Calculated properties

BCT-ZnO; GW (G0W0@PBE); calculated smallest direct gap: 1.893 eV [measured: ZnO (hexagonal, P63mc): band gap = 3.35 eV]
InGaScAlO6 [R3], +3% uniaxial strain along [0001], other dimensions held; GGA-PBE; calculated smallest direct gap: 2.677 eV
BaSrTi<sub>2</sub>O<sub>6</sub> [Cm], uniaxially strained by -1.5% along [010], zero transverse strain; GGA-PBEsol; calculated smallest direct gap: 2.116 eV [measured: BaSrTi2O6 (alloy, Pm-3m): smallest direct gap = 3.96 eV (film, optical transmittance)]
GeScSb<sub>3</sub>S<sub>7</sub> [P3m1]; B3LYP; calculated smallest direct gap: 1.599 eV
HfPtS<sub>2</sub>Se<sub>2</sub> [P2/m]; PBE+D3(BJ); calculated smallest direct gap: 0.404 eV
cotunnite-type SnCl<sub>2</sub>; PBE0@PBE; calculated smallest direct gap: 4.970 eV [measured: band gap = 3.9 eV (300 K, diffuse reflectance)]
Cd<sub>2</sub>Sc<sub>2</sub>InGaO<sub>8</sub> [C2/m], biaxially strained by -3% in the (010) plane; HSEsol; calculated smallest direct gap: 3.216 eV
NaAuO<sub>2</sub> [Cmcm]; HSE06@PBE; calculated smallest direct gap: 3.507 eV
Ta3NbN4 [C2]; GW (G0W0@PBE); calculated smallest direct gap: 1.017 eV
Hf<sub>2</sub>N<sub>2</sub>O [P-3m1]; HSE; calculated smallest direct gap: 3.111 eV
CdZnS<sub>2</sub> [P-4m2], +2% strain applied along the [110] axis; HSE; calculated smallest direct gap: 2.324 eV
Zn3S2Se [P3m1]; WC; calculated smallest direct gap: 1.689 eV